W2TiMoTe8 (space group P3m1), antimony dopant on a tellurium site (site 8 of 8), 1 of 24 replaced | r2SCAN+rVV10 | unit-cell parameter a: 3.593 angstrom | c-axis lattice parameter: 27.91 angstrom | mean distance between the dopant and its 3 nearest neighbours: 2.742 angstrom | change in average atomic volume: -0.733 %
Hf2PdAu3 (space group P4mm), zirconium dopant on a hafnium site (next to 9 Au and 1 Pd), 1 of 8 replaced | r2SCAN | unit-cell parameter a: 3.526 angstrom | c-axis lattice parameter: 8.675 angstrom | mean distance between the dopant and its 10 nearest neighbours: 2.900 angstrom | change in average atomic volume: 0.280 %
tetragonal BaTiO3 (space group P4mm), zirconium dopant on a titanium site, 1 of 8 replaced | HSE06 | unit-cell parameter a: 3.989 angstrom | c-axis lattice parameter: 4.102 angstrom | mean distance between the dopant and its 6 nearest neighbours: 2.093 angstrom | change in average atomic volume: 1.481 %
InS (space group Pnnm) | r2SCAN | unit-cell parameter a: 4.699 angstrom | lattice constant b: 10.67 angstrom | c-axis lattice parameter: 3.964 angstrom; vs experiment: a = 4.451, b = 10.65, c = 3.946 Å (orthorhombic, single crystal, 275 K, single-crystal X-ray diffraction, on the paper's own axes)
Nb3Te4 (space group P6_3/m), scandium dopant on a niobium site, 5.56% Sc doping | r2SCAN | unit-cell parameter a: 10.86 angstrom | c-axis lattice parameter: 3.699 angstrom | mean distance between the dopant and its 8 nearest neighbours: 3.018 angstrom | change in average atomic volume: 1.325 %
Mg2LaInSi (space group I4mm), lead dopant on a magnesium site, 1 of 10 replaced | r2SCAN | unit-cell parameter a: 4.445 angstrom | c-axis lattice parameter: 12.31 angstrom | mean distance between the dopant and its 8 nearest neighbours: 3.071 angstrom | change in average atomic volume: 1.770 %
Ru2IrCo4 (space group R3m) | PBEsol | unit-cell parameter a: 2.596 angstrom | c-axis lattice parameter: 43.15 angstrom | density ρ: 12.47 g/cc | mean nearest-neighbour distance: 2.490 angstrom | shortest interatomic distance: 2.427 angstrom
PbSe2 (space group I4/mcm), manganese dopant on a lead site, 1 of 8 replaced | r2SCAN | unit-cell parameter a: 6.411 angstrom | c-axis lattice parameter: 7.728 angstrom | mean distance between the dopant and its 8 nearest neighbours: 2.967 angstrom | change in average atomic volume: -2.972 %
Na4Ag2PSb (space group Amm2), sulfur dopant on an antimony site, 1 of 4 replaced | r2SCAN | unit-cell parameter a: 5.666 angstrom | lattice constant b: 8.847 angstrom | c-axis lattice parameter: 7.426 angstrom | mean distance between the dopant and its 2 nearest neighbours: 2.517 angstrom | change in average atomic volume: -2.648 %
BaYB12 (space group Fm-3m), potassium dopant on a barium site, 1 of 4 replaced | r2SCAN | unit-cell parameter a: 8.333 angstrom | mean distance between the dopant and its 24 nearest neighbours: 3.053 angstrom | change in average atomic volume: -0.475 %
orthorhombic SrCuO2, rhenium dopant on a copper site, 1 of 8 replaced | r2SCAN | unit-cell parameter a: 3.611 angstrom | lattice constant b: 16.31 angstrom | c-axis lattice parameter: 3.983 angstrom | mean distance between the dopant and its 4 nearest neighbours: 1.887 angstrom | change in average atomic volume: 2.910 %
Ru6IrAg (space group P4/mmm), Cu substituting for Ag, 1 in 4 | r2SCAN | unit-cell parameter a: 3.805 angstrom | c-axis lattice parameter: 7.656 angstrom | mean distance between the dopant and its 12 nearest neighbours: 2.677 angstrom | change in average atomic volume: -0.927 %
CaPt4Ga6 (space group P-6m2), silicon dopant on a gallium site (5-fold site), 1 of 18 replaced | r2SCAN | unit-cell parameter a: 7.466 angstrom | c-axis lattice parameter: 3.859 angstrom | mean distance between the dopant and its 5 nearest neighbours: 2.488 angstrom | change in average atomic volume: -0.558 %
Sr2Au4AgZn3 (space group C222), cobalt dopant on a zinc site (5-fold site), 1 of 9 replaced | r2SCAN | unit-cell parameter a: 6.425 angstrom | lattice constant b: 6.512 angstrom | c-axis lattice parameter: 10.37 angstrom | mean distance between the dopant and its 5 nearest neighbours: 2.569 angstrom | change in average atomic volume: -0.551 %
ZrICl (space group C2/m), bromine dopant on a chlorine site, 5.56% Br doping | r2SCAN+D3(BJ) | unit-cell parameter a: 14.88 angstrom | lattice constant b: 3.577 angstrom | c-axis lattice parameter: 6.401 angstrom | mean distance between the dopant and its 3 nearest neighbours: 2.811 angstrom | change in average atomic volume: 0.412 %
CeSi2 (space group I4_1/amd), aluminum dopant on a silicon site, 1 of 20 replaced | r2SCAN | unit-cell parameter a: 4.108 angstrom | c-axis lattice parameter: 14.15 angstrom | mean distance between the dopant and its 3 nearest neighbours: 2.396 angstrom | change in average atomic volume: 0.708 %
InGa2N3 (space group Pmn2_1) | r2SCAN | unit-cell parameter a: 3.289 angstrom | lattice constant b: 10.01 angstrom | c-axis lattice parameter: 4.634 angstrom
FeAl6Si2 (space group P-62m) | r2SCAN | unit-cell parameter a: 6.644 angstrom | c-axis lattice parameter: 3.564 angstrom
SrRu2SiP (space group I4mm) | PBEsol | unit-cell parameter a: 4.120 angstrom | c-axis lattice parameter: 10.18 angstrom
V, slab cut parallel to the (0001) plane, ~11 Å thick | PBEsol | unit-cell parameter a: 4.186 angstrom | mean nearest-neighbour distance: 2.414 angstrom | vertical distance between the top and bottom atoms: 9.581 angstrom
Hf2ZrAgN (space group P2/m), arsenic dopant on a nitrogen site, 1 of 6 replaced | r2SCAN | unit-cell parameter a: 4.485 angstrom | lattice constant b: 4.497 angstrom | c-axis lattice parameter: 4.543 angstrom | mean distance between the dopant and its 6 nearest neighbours: 2.453 angstrom | change in average atomic volume: 5.773 %
γ-MoC (space group P-6m2), rhodium dopant on a molybdenum site, 1 of 18 replaced | r2SCAN | unit-cell parameter a: 2.910 angstrom | c-axis lattice parameter: 2.813 angstrom | mean distance between the dopant and its 6 nearest neighbours: 2.219 angstrom | change in average atomic volume: -0.229 %
Sc6AgTe2 (space group P-62m) | r2SCAN | unit-cell parameter a: 7.848 angstrom | c-axis lattice parameter: 3.822 angstrom | density ρ: 5.155 g/cc | mean nearest-neighbour distance: 2.913 angstrom | shortest interatomic distance: 2.763 angstrom
La3IrIn3Sn2 (space group P-62m), yttrium dopant on a lanthanum site, 16.7% Y doping | r2SCAN | unit-cell parameter a: 7.747 angstrom | c-axis lattice parameter: 4.577 angstrom | mean distance between the dopant and its 11 nearest neighbours: 3.390 angstrom | change in average atomic volume: -1.652 %